Task: estimate the HSE06 result for germanium telluride (GeTe) (space group I4mm, #107).
Answer: calculated minimum direct energy gap 0.77 eV

Q: What does r2SCAN+rVV10 give for ZnGa₂GeN₄ (space group Pmn2₁, #31)?
A: The ν (strongest Raman line) is 566 cm-1, the differential Raman cross-section per unit volume of the most intense peak above 50 cm⁻¹ is 78.8 10⁻⁹ per cm and steradian, the combined scattering efficiency of all Raman peaks above 50 cm⁻¹ (longitudinal optical phonons omitted) is 261.8 10⁻⁹ per cm and steradian, the integrated intensity of the dominant Raman line normalised to the sum over all lines above 50 cm⁻¹ (LO lines excluded) is 30 % and the maximum zone-center phonon frequency without the nonanalytic correction is 758 cm-1.

Task: estimate the r2SCAN result for RbCd₃V₃O₁₁ (space group P2₁/c, #14).
Answer: hole effective mass in the heaviest direction 44.01 m_0, vertical energy spacing from the valence band edge to the next band below 0.12 eV, minimum interband spacing to the next-higher band over near-edge electron states 0.00 eV, closest approach in energy of the top valence band to the next lower band around the VBM 0.00 eV, energy separation between the CBM and the opposite-spin conduction band edge 0.00 eV and energy separation between the VBM and the opposite-spin valence band edge 0.00 eV

Task: estimate the r2SCAN result for potassium dihydrogen phosphate (KH₂PO₄) (space group Fdd2, #43).
Answer: V/N 12.1 A^3/atom
Experimentally, it has a volume of 11.85 Å³/atom (diffraction).

Task: estimate the r2SCAN result for La3Sc (space group Pm-3m).
Answer: net spin moment 0.00 μ_B/atom

Task: estimate the r2SCAN, of the electrons alone, at long wavelengths result for cubic cesium lithium molybdate.
Answer: refractive index 1.570 and optical anisotropy Δn 0.000

Q: What does r2SCAN give for NiAs-type palladium antimonide?
A: The E_f is -0.43 eV per atom.

Task: estimate the r2SCAN result for Cu2HgS3 (space group Imm2).
Answer: crystal density 5.94 g cm⁻³, energy above the convex hull of competing phases 44 meV/atom and electronic density of states at the Fermi level N(EF) 0.61 per eV per atom

Q: What does PBEsol give for ZrOS (space group P213)?
A: The mean relative phonon linewidth at 300 K (BTE, PBEsol) is 0.7 %, the lowest directional lattice thermal conductivity at 300 K (PBEsol) is 8.60 W/(m·K), the ratio of highest to lowest directional lattice thermal conductivity at 300 K from the Boltzmann transport equation with PBEsol is 1.00, the lattice thermal conductivity along the most conductive direction at 300 K from the Boltzmann transport equation with PBEsol is 8.58 W/(m·K), the mean free path at which the normalised cumulative κph reaches 0.5 at 300 K in PBEsol BTE calculations is 31.9 nm and the average lattice thermal conductivity of the isotopically pure crystal at 300 K (BTE, PBEsol) is 8.80 W/(m·K).

Q: What does r2SCAN+rVV10 give for TlScSe₂ (space group P3̄m1, #164)?
A: The energy above the convex hull of competing phases is 26 meV/atom.

Q: What does r2SCAN give for LaAsO4 (space group I41/a)?
A: The electronic contribution to the dielectric constant is 3.73, the lowest optical phonon frequency ω_opt(Γ) is 112 cm-1 and the maximum zone-center phonon frequency with LO-TO splitting is 882 cm-1.

Q: What does r2SCAN give for LiSbP₂Se₆ (space group R3̄, #148)?
A: The net spin moment is 0.00 μ_B/atom.

Task: estimate the r2SCAN+rVV10 result for BaPd2SbAs (space group I4mm).
Answer: crystal density 8.00 g cm⁻³, energy above the convex hull of competing phases 28 meV/atom, crystal binding energy relative to isolated atoms 4.24 eV per atom and electronic density of states at the Fermi level N(EF) 0.40 per eV per atom

Task: estimate the HSE06 result for ZnBe₂(BO₃)₂ (space group P1̄, #2).
Answer: calculated minimum direct energy gap 7.42 eV

Q: What does r2SCAN+rVV10 give for perovskite BaZrS3 (space group Pnma)?
A: The V/N is 24.9 A^3/atom.

Q: What does HSE06 give for Sr3PN (space group Pm-3m)?
A: The calculated energy band gap is 1.30 eV.

Q: What does r2SCAN give for MgAl2S4 (space group Fd-3m)?
A: The net spin moment is 0.00 μ_B/atom.

Task: estimate the r2SCAN+rVV10 result for β-tellurium trioxide.
Answer: crystal density 6.42 g cm⁻³, energy above the convex hull of competing phases -75 meV/atom and crystal binding energy relative to isolated atoms 3.78 eV per atom
As measured, it has a density of 5.07 g/cm³.

Task: estimate the HSE06 result for Hg₂PCl₂ (space group C2/m, #12).
Answer: calculated energy band gap 2.56 eV

Q: What does phonons alone in r2SCAN, at 300 K give for Li₂Pt₂H₃ (space group Pmmm, #47)?
A: The electron mean free path λ at 300 K (r2SCAN) is 29.5 nm.

Task: estimate the r2SCAN result for Pd₅HgIn₄ (space group R3̄m, #166).
Answer: V/N 17.4 A^3/atom

Task: estimate the r2SCAN+D4 result for metaboric acid (HBO₂) (space group C2, #5).
Answer: V/N 6.8 A^3/atom
As measured, HBO2 (P21/c) has a volume of 8.79 Å³/atom (183 K, diffraction).

Q: What does r2SCAN+rVV10 give for chalcopyrite CuBSe₂ (space group I4̄2d, #122)?
A: The electron density-of-states effective mass is 0.45 m_0, the minimum directional electron effective mass is 0.36 m_0, the maximum directional electron effective mass is 0.75 m_0, the energy separation to the next conduction band at the CBM is 0.70 eV, the hole density-of-states effective mass is 0.54 m_0 and the hole effective mass in the lightest direction is 0.43 m_0.

Task: estimate the r2SCAN result for bismuth oxide (Bi₂O₃) (space group P3̄m1, #164).
Answer: crystal density 10.10 g cm⁻³ and crystal binding energy relative to isolated atoms 3.80 eV per atom
Experimentally, Bi2O3 (P21/c) has a cohesive energy of 1735.6 kJ/mol (298.15 K, enthalpy of atomisation at 298 K). Experimentally, Bi2O3 (α (bismite), P21/c) has a density of 9.371 g/cm³ (X-ray).